formula  symmetry  measured  method  remark  result
Ba₄Ir₂O₉  P6₃/mmc, no. 194  -  DFT-r2SCAN  -  maximum on-site magnetic moment 0.47 μ_B; magnetic polarization J 0.00 T; spin polarization ratio at the Fermi energy (absolute value) 0.00 %; energy gain of the FM state over the most stable alternative spin configuration -14 meV per magnetic atom
Ca3Mn2Ge3O12  I41/a  -  r2SCAN+U  -  maximum on-site magnetic moment 3.38 μ_B; magnetic polarization J 0.00 T; energy gain of the FM state over the most stable alternative spin configuration -2 meV per magnetic atom
TbFe₂Al  P3̄m1, no. 164  -  DFT-r2SCAN  4f moments left out  maximum on-site magnetic moment 2.69 μ_B; magnetic polarization J 0.75 T; spin polarization ratio at the Fermi energy (absolute value) 28 %; energy gain of the FM state over the most stable alternative spin configuration 11 meV per magnetic atom
RuNbO₄  C2/m, no. 12  -  DFT-r2SCAN  the magnetic order is undecided  maximum on-site magnetic moment 0.60 μ_B; magnetic polarization J 0.00 T; spin polarization ratio at the Fermi energy (absolute value) 0.00 %; energy gain of the FM state over the most stable alternative spin configuration -1 meV per magnetic atom
Fe2TeO6  P42/mnm  ordered moment 4.19 μB (for Fe, 4.2 K)  r2SCAN+U  -  maximum on-site magnetic moment 4.02 μ_B; magnetic polarization J 0.00 T; energy gain of the FM state over the most stable alternative spin configuration -84.7 meV per magnetic atom
Zr₆Rh₇Al₁₆  Fm3̄m, no. 225  -  DFT-r2SCAN  -  maximum on-site magnetic moment 0.17 μ_B; magnetic polarization J 0.06 T; spin polarization ratio at the Fermi energy (absolute value) 9 %; energy gain of the FM state over the most stable alternative spin configuration 5 meV per magnetic atom
double perovskite Sr₂CuTeO₆  -  ordered moment 0.69 μB (for Cu, at 1.5 K, by neutron diffraction)  DFT-r2SCAN  -  maximum on-site magnetic moment 0.68 μ_B; magnetic polarization J 0.00 T; energy gain of the FM state over the most stable alternative spin configuration -2 meV per magnetic atom
Na₂LiCu(CO₃)(PO₄)  P2₁/m, no. 11  -  r2SCAN+U  -  maximum on-site magnetic moment 0.72 μ_B; magnetic polarization J 0.00 T; energy gain of the FM state over the most stable alternative spin configuration -7 meV per magnetic atom
LiNb₂O₅  Cc, no. 9  -  DFT-r2SCAN  -  maximum on-site magnetic moment 0.22 μ_B; magnetic polarization J 0.00 T; energy gain of the FM state over the most stable alternative spin configuration -10 meV per magnetic atom
Fe13Ti7O30  P1  -  DFT-r2SCAN  -  maximum on-site magnetic moment 3.73 μ_B; magnetic polarization J 0.10 T; energy gain of the FM state over the most stable alternative spin configuration -86 meV per magnetic atom
CaLa₂CoO₆  R3̄, no. 148  -  r2SCAN+rVV10  the magnetic order is undecided  maximum on-site magnetic moment 0.86 μ_B; magnetic polarization J 0.09 T; energy gain of the FM state over the most stable alternative spin configuration 1 meV per magnetic atom
Co₂ZnSi  P4/mmm, no. 123  -  DFT-r2SCAN  -  maximum on-site magnetic moment 0.62 μ_B; magnetic polarization J 0.00 T; spin polarization ratio at the Fermi energy (absolute value) 0.00 %; energy gain of the FM state over the most stable alternative spin configuration -13 meV per magnetic atom
CoCu₈  P3̄m1, no. 164  -  DFT-r2SCAN  the magnetic order is undecided  maximum on-site magnetic moment 1.96 μ_B; magnetic polarization J 0.21 T; spin polarization ratio at the Fermi energy (absolute value) 21 %; energy gain of the FM state over the most stable alternative spin configuration 1 meV per magnetic atom
Sr₂AgPb₂FeO₆  Pnc2, no. 30  -  r2SCAN+U  -  maximum on-site magnetic moment 3.87 μ_B; magnetic polarization J 0.00 T; energy gain of the FM state over the most stable alternative spin configuration -212 meV per magnetic atom
Hf₂Co₃Ni₄  C2/m, no. 12  -  DFT-r2SCAN  -  maximum on-site magnetic moment 1.63 μ_B; magnetic polarization J 0.00 T; spin polarization ratio at the Fermi energy (absolute value) 0.00 %; energy gain of the FM state over the most stable alternative spin configuration -9 meV per magnetic atom
xifengite (Fe₅Si₃)  -  ordered moment 1.05 μB (D8_8 (Mn5Si3 type), for Fe, 0 K, 4d site), saturation magnetisation 0.75 T  DFT-r2SCAN  -  maximum on-site magnetic moment 2.45 μ_B; magnetic polarization J 0.00 T; spin polarization ratio at the Fermi energy (absolute value) 0.00 %; energy gain of the FM state over the most stable alternative spin configuration -11 meV per magnetic atom